DFT results

- PdPtAgGa (I4/mmm): PBEsol density of states within about 0.4 eV of the Fermi energy 0.269 states/eV per atom, shear modulus (VRH average) 55.43 GPa, Young's modulus E in the Hill approximation 150.3 GPa, highest zone-center phonon frequency of the computed cell 228.9 cm-1, enthalpy of mixing ΔH_mix from the P4/mmm end members Pt2AgGa and Pd2AgGa -12.55 meV/atom, VRH Poisson's ratio 0.356
- LiBaP (P4/nmm): SevenNet-l3i5 (machine-learned potential) shear modulus (VRH average) 23.37 GPa, Young's modulus E in the Hill approximation 57.57 GPa, C11 73.57 GPa, C12 15.54 GPa, C13 23.31 GPa, C33 52.14 GPa
- zinc-blende AlN, applied [001]–[110] shear of +3.6%: BEEF-vdW (remark: without LO-TO splitting) ω_max(Γ) 654 cm-1 [expt.: AlN (F-43m): highest zone-centre phonon = 646 cm⁻¹ (film, infrared spectroscopic ellipsometry)]
- NaInSe2 (P-3m1), -3% biaxial strain in the (0001) plane: HSE06 calculated minimum vertical band gap 2.154 eV
- Mg2CdZn3Te6 (P3m1), (0001) in-plane biaxial strain of +0.8%: ωB97X calculated E_gap 6.16 eV
- Pd2B (Pnnm), +2% uniaxial strain along [001]: HSE06 atomic volume 12.6 A^3/atom [expt.: unstrained Pd2B (Pnnm): volume = 12.47 Å³/atom (diffraction)]
- AgInTe2 (I-42d): HSE06 atomic volume 34.2 A^3/atom [expt.: volume = 33.02 Å³/atom (diffraction)]
- Y2C (Cmcm): LDA density of states within about 0.2 eV of the Fermi energy 0.967 states/eV per atom
- SrNiLiGa (R3m): r2SCAN+rVV10 formation energy from the elements -0.25 eV per atom
- RuPtCoNi5 (P4/mmm): PBEsol transverse sound velocity vt of the polycrystalline aggregate 3.082 km/s, Debye temperature from elastic constants 455.2 K
- BaVSbO6 (P312): B3PW91 calculated minimum vertical band gap 3.397 eV
- CaRuCu2 (R3m): HSE06 atomic volume 19.0 A^3/atom
- Mg2CoAl3 (P6_3/mmc): PBEsol (remark: without LO-TO splitting) ω_max(Γ) 477 cm-1
- GeS2 (P6_3mc): r2SCAN+D3(BJ) (remark: without LO-TO splitting) ω_max(Γ) 416 cm-1
- Ga5AlPN5 (P3m1): r2SCAN+SOC density of states within about 0.4 eV of the Fermi energy 0.039 states/eV per atom
- GePbCSn (Cc), pressure: 5 GPa: r2SCAN+SOC atomic volume 21.6 A^3/atom
- Cs3RbPd2Te4 (C2), pressure: 2 GPa: SevenNet-l3i5 (machine-learned potential) atomic volume 36.0 A^3/atom
- Pb2CdI6 (P-31m), (0001) in-plane biaxial strain of -1.5%: HSE06+D3 calculated E_gap 3.16 eV
- In4BiSb3S4 (P1): HSE06+D3(BJ) atomic volume 27.4 A^3/atom
- HfAlC2 (P4/mmm): PBEsol density of states within about 0.2 eV of the Fermi energy 0.591 states/eV per atom, mean Fermi velocity ⟨vF⟩ 4.445 10⁵ m/s
- beta-ZrSi (Cmcm): HSE06 (remark: doubtful) mean Fermi velocity ⟨vF⟩ 5.792 10⁵ m/s
- In2Ga3As4Bi (I-4m2): PBEsol density of states within about 0.2 eV of the Fermi energy 0.099 states/eV per atom
- PbSi7 (Cmm2): SCAN+rVV10 formation energy from the elements 0.24 eV per atom
- 3R-CuAlO2, -1% [0001] uniaxial strain: r²SCAN (remark: without LO-TO splitting) ω_max(Γ) 793 cm-1 [expt.: unstrained CuAlO2 (rhombohedral delafossite, R-3m): highest zone-centre phonon = 767.2 cm⁻¹ (Raman spectroscopy)]
- La3Ga (I4/mmm): PBEsol formation energy from the elements -0.28 eV per atom
- LaAgSb (P-6m2): PBEsol (remark: without LO-TO splitting) ω_max(Γ) 191 cm-1
- Cd2BeSeTe2 (P3m1): revTPSS formation energy from the elements -0.39 eV per atom
- ordered ZnS0.75Te0.25 (R3m): HSE06 calculated E_gap 1.21 eV
- ordered HfSi0.5Ge0.5 (Amm2): r²SCAN density of states within about 0.2 eV of the Fermi energy 0.243 states/eV per atom, Drude plasma energy ħω_p averaged over directions 3.460 eV, direction-averaged ρλ 26.69 10⁻¹⁶ Ω m²
- Ga4N2PAs (P-42m): HISS calculated minimum vertical band gap 0.325 eV
- SrCuTeF (P4/nmm), +2.4% uniaxial strain along [100], other dimensions held: r²SCAN (remark: without LO-TO splitting) ω_max(Γ) 267 cm-1
- TiRuAs (P-62m): HSE06 lowest Γ-point phonon frequency excluding acoustic modes (imaginary reported as negative) -55.48 cm-1